First-principles data

[DFT-r2SCAN] RuTiAl (I4mm), +6.75% shear strain between [110] and [001]: calculated band gap = 0.0 eV
[SevenNet-0+D3(BJ) (machine-learned potential)] Bi3AsSe6 (R3m), +2% biaxial strain in the (0001) plane, other dimensions held: lowest optical phonon at the zone centre (negative if imaginary) = -71.07 cm⁻¹
[SevenNet-l3i5 (machine-learned potential)] CdMgAsO4F (C2/c): lowest optical phonon at the zone centre (negative if imaginary) = 12.97 cm⁻¹
[DFT-PBEsol] Hf2ZrN (Cmmm): phonon-limited resistivity at 300 K = 22 μΩ cm
[SOGGA] Nb4B2SnSe (P-6m2): calculated band gap = 0.0 eV
[rVV10] In4SSe (C2/m): elastic Debye temperature = 163.7 K
[DFT-HSE06] Ga2Al2P3Sb (R3m): calculated band gap = 0.9 eV
[DFT-r2SCAN] MgAg2SbS4 (I-42m), on the lattice of MgCu2SbS4: mean distance to the nearest neighbour = 2.371 Å, mean distance from the Ag site to its 4 nearest neighbours = 2.411 Å
[SCAN+rVV10] PrCrO3 (praseodymium chromite) (R-3c): volume = 11 Å³/atom; vs measured: PrCrO3 (Pm-3m): volume = 11.77 Å³/atom (diffraction)
[r²SCAN+SOC] Ca6Mg2CuAg3 (I4mm): energy of formation = -0.2 eV/atom
[HSEsol] ScZr4 (I4/m): lowest optical phonon at the zone centre (negative if imaginary) = 75.23 cm⁻¹
[r²SCAN+D3(BJ)] HfSn4S3Se7 (P3m1): lowest optical phonon at the zone centre (negative if imaginary) = 12.48 cm⁻¹
[DFT (LDA)] YIn4N5 (I-4m2): volume = 16 Å³/atom
[r²SCAN+rVV10] AcCuSO6 (P312): net moment = 0.2 μB/atom
[DFT-PBEsol] Zn3Ge3P3Sb2As (Cm): volume = 23 Å³/atom
[DFT-r2SCAN] Y2LuAlO6 (R-3), +1% biaxial strain in the (10-10) plane: volume = 12 Å³/atom